Calculated properties

aluminum nitride (AlN), +1% equibiaxial strain in (10-10) by PBE+D3(BJ) → hole effective mass m_h* harmonically averaged over directions 0.661 mₑ, ΔE vs. the undeformed cell 2.556 meV/atom, mean in-plane stress σ_∥ (positive = tensile) 3.907 GPa
Al3P2N [Cmc21] by PBEsol → hole effective mass m_h* harmonically averaged over directions 0.600 mₑ, shear modulus (VRH average) 56.61 GPa, VRH Young's modulus 145.8 GPa, highest phonon frequency at q = 0 for the cell used in the calculation 630.2 cm⁻¹, mixing enthalpy with respect to P63mc AlN and P63mc AlP 95.31 meV/atom, Voigt-Reuss-Hill Poisson ratio ν_VRH 0.288
ordered Ga0.5Al0.5N [P3m1] by PBEsol → hole effective mass m_h* harmonically averaged over directions 0.621 mₑ
antifluorite potassium telluride, under uniaxial strain of +2% in the [001] direction, other dimensions fixed by WC (remark: doubtful) → hole effective mass m_h* harmonically averaged over directions 7.321 mₑ
C2 Hf1 Si1 [R3m] by PBE (remark: doubtful) → hole effective mass m_h* harmonically averaged over directions 1.297 mₑ
wurtzite zinc sulphide by PBEsol → hole effective mass m_h* harmonically averaged over directions 0.426 mₑ, shear modulus (VRH average) 33.78 GPa, VRH Young's modulus 88.65 GPa, stiffness matrix element C11 126.4 GPa, stiffness matrix element C12 59.89 GPa [experimental value: hole mass 0.49 m_e (in the basal plane, top), shear modulus 33.3 GPa (single crystal), Young's modulus 87.3 GPa (single crystal), C11 122 GPa (single crystal, ultrasonic), C12 59 GPa (single crystal, ultrasonic)]
cadmium germanium nitride (CdGeN2) [R-3m] by PBEsol → hole effective mass m_h* harmonically averaged over directions 0.585 mₑ, shear modulus (VRH average) 82.67 GPa, VRH Young's modulus 216.4 GPa, stiffness matrix element C11 354.0 GPa, stiffness matrix element C12 119.2 GPa
ordered RbI0.75Br0.25 [Pm-3m] by PBEsol → hole effective mass m_h* harmonically averaged over directions 1.081 mₑ, shear modulus (VRH average) 5.61 GPa, VRH Young's modulus 14.49 GPa, highest phonon frequency at q = 0 for the cell used in the calculation 86.13 cm⁻¹, mixing enthalpy with respect to Fm-3m RbI and Fm-3m RbBr 11.20 meV/atom, Voigt-Reuss-Hill Poisson ratio ν_VRH 0.292